Calculated properties

According to rVV10, TiAl3O6 (R3) has a largest spin moment on one atom of 0.858 μB.

At the r²SCAN+rVV10 level, CoNiTi2O6 (R3) (remark: not the ground state) shows a largest spin moment on one atom of 2.515 μB.

At the DFT-HSE06 level, Ni2ZnO4 (I41/a) shows a largest spin moment on one atom of 0.885 μB.

At the DFT (LDA) level, an atomically thin sheet of MnBi2Se2Te2 (R3m) (1-layer) shows a largest spin moment on one atom of 4.603 μB.

According to rev-vdW-DF2, nickel aluminate (Fddd) has a largest spin moment on one atom of 1.559 μB.

At the DFT-PBEsol level, neutral v_Al in wurtzite aluminum nitride (P63mc) (36-atom supercell) (remark: doubtful) shows a largest spin moment on one atom of 0.534 μB.

At the DFT (LDA) level, an atomically thin sheet of NiPO3 (C2/m) (1-layer) (remark: not the ground state) shows a largest spin moment on one atom of 1.507 μB.

At the DFT (LDA) level, neutral v_Li (2-fold site) in alpha-lithium nitride (32-atom supercell) shows a largest spin moment on one atom of 0.247 μB.

According to DFT-r2SCAN, LiV2O5 (Pnma) has a largest spin moment on one atom of 0.935 μB.

According to PW91, a (100)-oriented surface of Sr2HfRuO6 (I4/m) (5.6 Å thick layer) has a largest spin moment on one atom of 1.275 μB.

At the DFT-PBEsol level, W_Ta in Li5TaO5 (C2/m) (1/6 substitution) (remark: doubtful) shows a largest spin moment on one atom of 0.339 μB.

According to revTPSS, O3-potassium chromium disulfide has a largest spin moment on one atom of 2.994 μB. Experimentally, KCrS2 (R-3m) has an ordered moment of 3.04 μB (powder, for Cr, neutron diffraction).